According to HSE06@PBE, the BaCd$_{2}$P$_{2}$(11$\bar{2}$0) surface [P$\bar{3}$m1, trigonal] (6.7-Å-thick slab) has a calculated band gap of 1.12 eV. Experimentally, bulk BaCd2P2 (P-3m1) has a band gap of 1.46 eV (powder, photoluminescence).
At the HSE06@PBE level, Ca$_{3}$S$_{2}$Se [P$\bar{6}$m2, hexagonal] shows a calculated band gap of 3.02 eV.
According to rVV10, In$_{2}$GaSc$_{2}$AlN$_{6}$ [Cm, monoclinic] has a calculated band gap of 1.58 eV.
According to PBEsol, tetragonal CsO2 [I4/mmm] has a calculated band gap of 0.00 eV.
According to PBEsol, the c-BP(110) surface (9.6-Å-thick slab) has a calculated band gap of 0.39 eV. Experimentally, bulk BP (F-43m) has a band gap of 2.1 eV.
According to PBEsol, YScNb2O8 [P2] has a calculated band gap of 3.31 eV.
According to r2SCAN, Cu3NiAl4 [Im-3m] has a calculated band gap of 0.00 eV.
According to HSEsol, ZnGa$_{2}$S$_{4}$ [R$\bar{3}$m, rhombohedral] has a calculated band gap of 2.02 eV.
According to LDA, a (010) surface slab of FeTe$_{2}$ (around 9 Å in thickness) has a calculated band gap of 0.00 eV.
According to rSCAN, the ordered W$_{0.25}$Mo$_{0.75}$(0001) surface [R$\bar{3}$m, rhombohedral] (5.4-Å-thick slab) has a calculated band gap of 0.00 eV.
At the optB86b-vdW level, the PtNiGe$_{2}$(100) surface [Pmn2$_{1}$, orthorhombic] (3.6-Å-thick slab) shows a calculated band gap of 0.00 eV.
According to PBE0@PBE, an ultrathin sheet of CdI2-type HfSe$_{2}$ (2-layer stack) has a calculated band gap of 1.86 eV. Measurements on bulk HfSe2 (P-3m1) find a band gap of 1.13 eV.